SrPt2GaAl [I-4m2] was studied in PBEsol (remark: without LO-TO splitting), where its highest Γ-point phonon frequency equals 279 cm-1.
C4Cl3CoO4Si [R3] (-0.75% uniaxial deformation along [11-20]) was studied in r2SCAN+rVV10, where its computed electronic band gap equals 4.11 eV.
Ti3PtS6Se2 [P3m1] (in the Sn3PtS6Se2 lattice) was studied in r2SCAN+rVV10, where its computed smallest valence-to-conduction band gap at the same k-point equals 0.409 eV.
Within r2SCAN, W4IrPt3 [Fmm2] (-0.8% uniaxial deformation along [010]) is found to have a DOS near EF (about ±0.2 eV) of 0.489 states/eV per atom, an E_strain of 1.781 meV atom⁻¹ and an applied uniaxial stress (σ > 0 for tension) of -4.654 GPa.
Within MACE-MPA-0 (machine-learned potential), Pb2Cd2HgSe5 [Cm] is found to have an enthalpy of formation of -0.44 eV per atom.
MgCdZnSe2S [P1] (56% unlike-species pairs, P1 ordering) was studied in HSE06, where its crystal density equals 4.369 g cm⁻³, its average nearest-neighbor distance equals 2.470 Å, its cell length a equals 8.225 Å, its lattice constant b equals 8.233 Å and its c equals 9.269 Å.
Mo3VS2Se6 [P3m1] was studied in rev-vdW-DF2, where its crystal density equals 6.233 g cm⁻³, its average nearest-neighbor distance equals 2.494 Å, its cell length a equals 3.264 Å, its c equals 25.31 Å and its mean bond length between the Mo site and its 6 nearest neighbours equals 2.536 Å.
Ca2FeRu3Si2P2 [C2] was studied in PBEsol+DMFT, where its largest screened d-shell local moment in the paramagnetic phase equals 0.344 Bohr magnetons, its largest instantaneous d-shell moment m_inst equals 1.705 Bohr magnetons and its effective mass enhancement equals 1.215.
Within HSE06, Sr2TiPbO6 [R-3] is found to have an electron effective mass of 0.45 m₀.
Within WC, ScMnRh2 [P4/mmm] (remark: doubtful: it includes the strain energy of another functional's geometry) is found to have an enthalpy of formation of -0.58 eV per atom.
Within OFR2, hexagonal CuS is found to have a DOS near EF (about ±0.4 eV) of 0.340 states/eV per atom.
Y5Nb2O12 [C2/m] (-2% isotropic strain within the (001) plane) was studied in PBEsol, where its computed electronic band gap equals 0.00 eV.
YAg [Cmcm] was studied in HSE06, where its K0 equals 61 GPa. In experiments on YAg (Pm-3m), the bulk modulus is 70.1 GPa (single crystal, from measured single-crystal elastic constants).
USi3 [Pm-3m] (+1% isotropic strain within the (001) plane) was studied in PET-OMat-S (machine-learned potential), where its E_strain equals 2.168 meV atom⁻¹ and its direction-averaged in-plane stress σip (positive for tension) equals 2.059 GPa.
ScOBr [C2/m] was studied in LDA, where its electron effective mass equals 2.79 m₀.
Within PET-OMat-S (machine-learned potential), Ru8GaGe2 [Immm] (remark: without LO-TO splitting) is found to have a highest Γ-point phonon frequency of 255 cm-1.
Within r2SCAN, rhombohedral perovskite LaGaO3 is found to have an enthalpy of formation of -3.02 eV per atom.
Ir3Zn2 [R-3m] (in the Ir3Cu2 lattice) was studied in PBEsol, where its DOS near EF (about ±0.2 eV) equals 0.608 states/eV per atom.
Hf2Al2NbN5 [R-3m] was studied in PET-OMat-S (machine-learned potential) (remark: without LO-TO splitting), where its highest Γ-point phonon frequency equals 693 cm-1.
Fe3Co6Ni2Pd4 [P1] was studied in r2SCAN, where its magnetic moment per atom equals 1.49 μB per atom.
LuInCl6 [C2/m] was studied in vdW-DF-cx (remark: doubtful: it includes the strain energy of another functional's geometry), where its energy relative to the ordered C2/c structure equals 4.171 meV atom⁻¹.
Within PBEsol, HgGe2SnSe4 [Cmmm] is found to have a volume of 23.1 Å3/atom.
Within HSE06+D3(BJ), C4Br6 [C2/m] (remark: without LO-TO splitting) is found to have a highest Γ-point phonon frequency of 2327 cm-1.
hafnon (HfSiO4) (-1% uniaxial deformation along [001]) was studied in PBEsol (remark: doubtful: two programs disagree under PBEsol), where its reciprocal of the direction-averaged inverse hole effective mass equals 2.173 m₀.